Simulation summary

Q: What does GGA-PBEsol give for a (1 0 0)-oriented surface of BiSbSe3 (Pnma) (5.8 Å thick layer)?
A: The electron affinity is 4.48 eV.

Task: estimate the MACE-MPA-0 (machine-learned potential) result for Ba2SrPbO (P4/mmm).
Answer: volume 32.1 Å³/atom

Q: What does r2SCAN+rVV10 give for a (1 1 0)-oriented surface of full-Heusler MnCo2Sb (6.3 Å thick layer)?
A: The net magnetic moment is 1.47 μB/atom.

Task: estimate the LDA result for a 2D sheet of PbO (P4/nmm) (N = 3 layers).
Answer: electron affinity 3.04 eV

Q: What does GGA-PBEsol give for BiSbSe2Te (R3m) (remark: doubtful: the gap is so narrow that the bands may be inverted)?
A: The mean electron effective mass is 0.11 m_e.

Q: What does rSCAN give for the neutral Ge self-interstitial in Ge3N4 (I-43d) (28-atom simulation cell, Ge-rich chemical potentials) (remark: doubtful: it includes the strain energy of another functional's geometry)?
A: The formation energy is 7.76 eV.

Task: estimate the LDA result for In5P2As2Sb (Cm).
Answer: lattice constant a 7.393 Å, lattice constant b 4.268 Å and lattice constant c 17.65 Å

Task: estimate the PET-OMAD-S+D3(BJ) (machine-learned potential) result for the (11-20) surface of In2CTe (R3m) (6.0 Å film).
Answer: surface energy 0.88 J/m2

Task: estimate the GGA-PBE result for WC-type TaC (P-6m2).
Answer: density of states within about 0.4 eV of the Fermi level 0.735 states/eV per atom

Q: What does GGA-PBE give for a neutral O vacancy (next to 2 Ge and 1 Sn) in SnGeO4 (I41md) (36 atoms per supercell)?
A: The calculated widest gap near the Fermi level is 0.621 eV and the calculated gap between filled and empty levels is 0.621 eV.

Task: estimate the GGA-PBE result for the (010) surface of α-Bi2Pd (C2/m) (8.7 Å film).
Answer: density of states within about 0.2 eV of the Fermi level 0.539 states/eV per atom

Task: estimate the GGA-PBEsol result for LiNO2 (Imm2).
Answer: highest zone-centre vibration of the computed cell 1359 cm⁻¹

Q: What does GGA-PBEsol give for a (1 0 0)-oriented surface of TiTa2Nb2N5 (C2/m) (13.9 Å thick layer)?
A: The surface energy is 1.93 J/m2.

Task: estimate the GGA-PBEsol result for Zr replacing Hf (3-fold site) in Hf8C5 (R-3m) (3.12% Zr substitution).
Answer: density of states within about 0.4 eV of the Fermi level 0.409 states/eV per atom

Q: What does LDA give for a 2D sheet of hexagonal GaTe (P63/mmc) (N = 2 layers)?
A: The ionization energy is 4.90 eV.
In the lab, GaTe (C2/m) shows an ionisation energy of 4.95 eV.

Task: estimate the GGA-PBE result for HfTiV2O8 (Pm).
Answer: density of states within about 0.4 eV of the Fermi level 0.205 states/eV per atom, spin polarisation near the Fermi level 79.81 % and largest spin moment on one atom 0.997 μB

Q: What does LDA give for Si4Ge3C (P-43m)?
A: The density of states within about 0.4 eV of the Fermi level is 0.081 states/eV per atom.

Q: What does GFN1-xTB (tight binding) give for a neutral W vacancy in a sheet of MoWS4 (36 atoms per supercell) (remark: doubtful)?
A: The calculated widest gap near the Fermi level is 0.572 eV.

Task: estimate the r²SCAN result for a (1 1 0)-oriented surface of MnFePdNi (P4mm) (7.6 Å thick layer).
Answer: net magnetic moment 2.04 μB/atom

Task: estimate the rev-vdW-DF2 result for a neutral Se vacancy in WMoSe2Te2 (P-6m2) (24-atom supercell, -0.75% in-plane biaxial strain, (0001)-oriented in the ordered crystal's frame).
Answer: mean outward shift of the defect site's first shell of neighbours -0.035 Å and largest shift of a host atom 0.040 Å

Task: estimate the PBE0 result for Ti replacing Al (site 1 of 2) in InGaAl2Se6 (P1) (25% Ti substitution) (remark: doubtful: the step to a band edge, which was taken from another method's bands, may not hold here).
Answer: calculated widest gap near the Fermi level 2.651 eV and calculated gap between filled and empty levels 2.651 eV

Q: What does GGA-PBEsol give for ZrSiO4 (P2)?
A: The volume is 16.8 Å³/atom.
In experiments on ZrSiO4 (I41/amd), the volume is 10.86 Å³/atom (diffraction).

Q: What does LDA give for a (0001)-oriented surface of RuCo2 (P-3m1) (18.7 Å thick layer) (remark: doubtful: it includes the strain energy of another functional's geometry)?
A: The surface energy is 2.88 J/m2.

Task: estimate the GGA-PBEsol result for CoRu2Al3 (P-3m1).
Answer: volume 12.6 Å³/atom

Task: estimate the GGA-PBEsol result for a (0 1 0)-oriented surface of Ta2O5 (Cmmm) (19.5 Å thick layer).
Answer: ionization energy 5.65 eV

Task: estimate the GGA-PBE result for Ti3Nb2C2N3 (R3m).
Answer: lattice constant a 3.071 Å and lattice constant c 37.89 Å

Q: What does HSE06@PBE give for a 2D sheet of BiSbSeTe2 (Pm) (1 layer thick) (remark: doubtful)?
A: The ionization energy is 5.23 eV.

Q: What does HSE give for a 2D sheet of Ge2S3Se?
A: The calculated widest gap near the Fermi level is 0.937 eV and the calculated gap between filled and empty levels is 0.937 eV.

Q: What does GGA-PBE give for P substituting for O (site 1 of 2) in SnSiO4 (C2221) (1 in 16)?
A: The substitution energy is 4.47 eV.

Q: What does GGA-PBE give for a (1 0 0)-oriented surface of LaCuOSe (P4/nmm) (6.1 Å thick layer)?
A: The surface energy is 0.69 J/m2.

Q: What does SevenNet-l3i5 (machine-learned potential) give for LiBiHfTiO6 (R3)?
A: The formation energy is -2.56 eV/atom.

Q: What does r2SCAN+rVV10 give for SrCaPb6 (P4/mmm) (remark: doubtful)?
A: The density of states within about 0.4 eV of the Fermi level is 0.431 states/eV per atom.